{"formula": "AlPt2Si2", "sg": "C2/m, monoclinic", "xc": "DFT (r2SCAN)", "energy of formation [eV per atom]": -0.56}
{"formula": "TaNbCo4B4", "sg": "Cmmm", "xc": "r2SCAN+rVV10", "volume [Å³ per atom]": 9.5}
{"formula": "MgMnAu3Sn", "sg": "R3m, rhombohedral", "xc": "hybrid DFT (HSE06)", "remark": "not the ground state", "density of states within about 0.4 eV of the Fermi level [states/eV per atom]": 0.301, "spin polarisation near the Fermi level [%]": -15.33, "largest spin moment on one atom [μB]": 4.577}
{"formula": "Cd2ZnSeTe2", "sg": "Cm, monoclinic", "xc": "DFT (PBEsol)", "computed smallest direct gap [eV]": 0.625}
{"formula": "zircon-type LuPO4", "case": "under 6 GPa", "xc": "HSE06+BSE", "remark": "doubtful", "binding energy of the lowest direct exciton [eV]": 2.110, "energy of the lowest bright exciton [eV]": 6.273, "refractive index at 589 nm with excitons": 1.847, "measured": "LuPO4 (I41/amd) at ambient pressure: refractive index 1.855 (at 589 nm, along c)"}
{"formula": "PNSe", "sg": "P3_2, trigonal", "xc": "DFT (r2SCAN)", "volume [Å³ per atom]": 18.7}
{"formula": "CuAlTe2", "sg": "Pm, monoclinic", "case": "under 0.5 GPa", "xc": "HSE06+D3", "remark": "doubtful", "volume [Å³ per atom]": 25.8}
{"formula": "PtGe2", "sg": "Pnnm, orthorhombic", "case": "uniaxially strained by +2.4% along [001]", "xc": "DFT (PBEsol)", "volume [Å³ per atom]": 17.6, "measured": "unstrained PtGe2 (Pnnm): volume 17.39 Å³/atom (diffraction)"}
{"formula": "PtB", "sg": "P-3m1, trigonal", "xc": "PET-OMAD-S (machine-learned potential)", "volume [Å³ per atom]": 11.5, "measured": "PtB (P63/mmc): volume 9.91 Å³/atom (diffraction)"}
{"formula": "AlGa2NAs2", "sg": "Imm2, orthorhombic", "xc": "M08-SO", "computed band gap [eV]": 2.54}
{"formula": "MgZn3S3Se", "sg": "Cm", "xc": "DFT (PBEsol)", "energy of formation [eV per atom]": -0.92}
{"formula": "Ta2WSi6", "sg": "C222, orthorhombic", "xc": "SCAN+rVV10", "remark": "doubtful: it includes the strain energy of another functional's geometry", "energy of formation [eV per atom]": -0.35}
{"formula": "BaPdInGa", "sg": "R3m, rhombohedral", "xc": "N12", "volume [Å³ per atom]": 26.3}
{"formula": "CuNbO3", "sg": "C2/m", "case": "+1% biaxial strain in the (001) plane", "xc": "MACE-MPA-0+D3(BJ) (machine-learned potential)", "remark": "without LO-TO splitting", "top optical phonon [cm⁻¹]": 855}
{"formula": "Na2HgSiS4", "sg": "I-42m", "case": "-3% uniaxial strain along [110]", "xc": "DFT (PBEsol)", "volume [Å³ per atom]": 23.6}
{"formula": "Na2SiSeO6", "sg": "R3, rhombohedral", "xc": "evGW0@r2SCAN", "computed band gap [eV]": 6.36}
{"formula": "SrNbOsGa", "sg": "F-43m, cubic", "xc": "hybrid DFT (HSE06)", "lowest optical phonon at the zone centre (negative if imaginary) [cm⁻¹]": 122.8}
{"formula": "TaNbVSi6", "sg": "P2, monoclinic", "xc": "PET-MAD-S 1.6 (machine-learned potential)", "shear modulus (Hill average) [GPa]": 141.8, "Young's modulus (Hill average) [GPa]": 331.9, "Poisson's ratio (Hill average)": 0.170, "longitudinal speed of sound in a polycrystal [km/s]": 7.340, "transverse speed of sound in a polycrystal [km/s]": 4.629, "elastic Debye temperature [K]": 633.1}
{"formula": "CaCN2", "sg": "R-3m, rhombohedral", "xc": "RPA@r2SCAN", "energy of formation [eV per atom]": -0.91, "measured": "formation enthalpy -352 kJ/mol (298 K)"}
{"formula": "KTlH2F4", "sg": "I422, tetragonal", "xc": "DFT (PBEsol)", "lowest optical phonon at the zone centre (negative if imaginary) [cm⁻¹]": 65.38, "mean electronic relative permittivity": 2.499, "long-wavelength refractive index (mean over directions)": 1.581, "birefringence (extraordinary less ordinary index)": 0.003}
{"formula": "ordered CdS0.4Se0.6", "sg": "R3m, rhombohedral", "case": "biaxial ε_∥ = -0.5%, (0001) plane", "xc": "DFT (PBEsol)", "remark": "without LO-TO splitting", "top optical phonon [cm⁻¹]": 288}
{"formula": "HfZrPtSe6", "sg": "P3m1, trigonal", "case": "biaxial ε_∥ = -1%, (0001) plane", "xc": "optPBE-vdW", "volume [Å³ per atom]": 25.0}
{"formula": "Ta2HfMoP4", "sg": "P3m1, trigonal", "xc": "hybrid DFT (HSE06)", "energy of formation [eV per atom]": -1.04}
{"formula": "Ti2Pt2PbSi", "sg": "P-4m2, tetragonal", "xc": "hybrid DFT (HSE06)", "computed band gap [eV]": 1.28}
{"formula": "RbRuF6", "sg": "R-3m, rhombohedral", "xc": "DFT (PBEsol)", "energy of formation [eV per atom]": -2.15}
{"formula": "TlYTe2", "sg": "R3m", "case": "on the lattice of TlBiTe2", "xc": "hybrid DFT (HSE06)", "mean distance to the nearest neighbour [Å]": 3.207, "mean distance from the Y site to its 6 nearest neighbours [Å]": 3.109}
{"formula": "LaYCuGe", "sg": "Amm2, orthorhombic", "xc": "hybrid DFT (HSE06)", "remark": "without LO-TO splitting", "top optical phonon [cm⁻¹]": 180}
{"formula": "TiVC", "sg": "P2_1/m, monoclinic", "xc": "DFT (PBEsol)", "remark": "without LO-TO splitting", "top optical phonon [cm⁻¹]": 704}
{"formula": "BaSr3Sn4O12", "sg": "P4/mmm, tetragonal", "xc": "WC", "computed band gap [eV]": 1.18}
{"formula": "AgCo2Al3", "sg": "P4/mmm, tetragonal", "xc": "PET-OMAD-S (machine-learned potential)", "remark": "without LO-TO splitting", "top optical phonon [cm⁻¹]": 375}
{"formula": "HgCl2", "sg": "P3m1", "xc": "optB88-vdW", "energy of formation [eV per atom]": -0.73, "measured": "HgCl2 (HgCl2 type, Pnma): formation enthalpy -55 kcal/mol (298 K)"}
{"formula": "BiSbO4", "sg": "I4_1/a, tetragonal", "xc": "HISS", "remark": "doubtful: the cell is unstable against strain in DFT", "elastic constant C11 [GPa]": 226.9, "elastic constant C12 [GPa]": 152.5, "elastic constant C13 [GPa]": 87.45, "elastic constant C33 [GPa]": 191.3, "elastic constant C44 [GPa]": 38.58}